DFT (r2SCAN) predicts that AgCuGa2O4 (silver copper gallium oxide) (space group P-6m2, No. 187) has a mean atomic volume of 11.4 Å³ per atom.
r2SCAN+D3(BJ) predicts that AsFO (space group P-1, No. 2) (remark: doubtful) has a mean atomic volume of 15.5 Å³ per atom.
DFT (PBEsol) predicts that K2GeBr4 (space group C2/m) has a mean atomic volume of 31.0 Å³ per atom.
DFT (r2SCAN) gives calcium metatantalate (space group C2/m, No. 12) a mean atomic volume of 13.8 Å³ per atom. In experiments on CaTa2O6 (Pnma), the volume is 12.41 Å³/atom (diffraction).